Calculated properties

1. PbSnSeTe [R3m], (11-20) surface, 4.4 Å film: DFT-PBE electron affinity 3.55 eV
2. trigonal GePb$_3$C$_3$Sn (11$\bar{2}$0) [P3m1, no. 156], 9.9 Å thick film: AM05 electron affinity 4.34 eV
3. GeBiSbTe4, nanosheet: DFT-PBEsol (remark: doubtful) electron affinity 4.27 eV
4. monoclinic Ga$_6$P$_3$Sb$_2$As (100) [C2, no. 5], 18.4 Å thick film: PBE+D3(BJ) electron affinity 3.90 eV
5. InSb (110), 13.8 Å thick film: WC electron affinity 3.85 eV [expt.: electron affinity 4.59 eV (single crystal, (110) face, photoelectric threshold minus gap)]
6. gamma-InSe [R3m, no. 160], two-dimensional (2D) nanosheet, layer count 3: r²SCAN+D4 electron affinity 4.56 eV [expt.: InSe (layered, R3m): electron affinity 4.45 eV (few layers)]
7. antifluorite Mg$_2$Ge (111) [Fm$\bar{3}$m, no. 225], 3.7 Å thick film: HSE06@PBE electron affinity 2.68 eV
8. rhombohedral BiSbTe$_2$Se [R3m, no. 160], two-dimensional (2D) nanosheet, layer count 2: DFT (LDA) (remark: doubtful) electron affinity 5.18 eV
9. monoclinic BiSb$_3$Te$_6$ [Pm, no. 6], two-dimensional (2D) nanosheet, layer count 2: DFT (LDA) electron affinity 4.66 eV
10. Sn6TeSSe10, sheet: DFT-PBEsol (remark: doubtful) electron affinity 5.26 eV
11. zinc-blende CdSe [F-43m], (110) surface, 10.7 Å film: DFT-HSE06 electron affinity 4.03 eV [expt.: CdSe (P63mc): electron affinity 4.95 eV (approximate value)]
12. HfTiO4 [I41md], (110) surface, 4.7 Å film: SCAN electron affinity 3.99 eV
13. rhombohedral GeSb$_2$Te$_4$ [R3m, no. 160], two-dimensional (2D) nanosheet, layer count 2: DFT-HSE06 (remark: doubtful) electron affinity 5.25 eV
14. GeSb$_2$S$_2$Te$_2$, two-dimensional (2D) nanosheet: DFT-PBEsol (remark: doubtful) electron affinity 4.65 eV
15. orthorhombic CsCNS (100) [Pnma, no. 62], 4.0 Å thick film: DFT-PBEsol electron affinity 1.52 eV
16. orthorhombic GeS [Pnma, no. 62], two-dimensional (2D) nanosheet, layer count 2: DFT-r2SCAN electron affinity 3.43 eV [expt.: GeS (Pnma): electron affinity 4.11 eV (photoemission ionisation energy minus band gap)]
17. brookite TiO$_2$ (010) [Pbca, no. 61], 4.6 Å thick film: DFT-PBE electron affinity 4.71 eV [expt.: TiO2 (phase not stated): electron affinity 4.1 eV]
18. trigonal MgBrI [P3m1, no. 156], two-dimensional (2D) nanosheet, thickness 1 layer: HSE06@PBE (remark: doubtful) electron affinity 2.26 eV
19. hexagonal CaFCl (11$\bar{2}$0) [P6$_3$/mmc, no. 194], 3.9 Å thick film: PBE+D3(BJ) electron affinity 2.75 eV
20. monoclinic Al$_3$Ga$_2$P$_3$As$_2$ (010) [Cm, no. 8], 3.9 Å thick film: DFT-PBEsol electron affinity 3.81 eV
21. cubic AlP (110), 11.7 Å thick film: DFT-PBE electron affinity 4.45 eV
22. hexagonal La$_2$O$_3$ (001), 6.0 Å thick film: DFT-HSE06 electron affinity 1.34 eV [expt.: La2O3 (P-3m1): electron affinity 1.9 eV]
23. rhombohedral SnGeSSe (11$\bar{2}$0) [R3m, no. 160], 4.0 Å thick film: DFT-r2SCAN electron affinity 3.67 eV
24. Bi2Sb4Se2Te7, sheet: DFT-PBE (remark: doubtful) electron affinity 4.62 eV